DFT results

ZnSiN2 [P-6m2] by r2SCAN+D3(BJ) -> volume 11.4 Å^3/atom
w-BN, +2% axial strain in the [0001] direction by DFT (r2SCAN) -> volume 6.0 Å^3/atom; vs lab value: unstrained BN (F-43m): volume 5.91 Å³/atom (diffraction)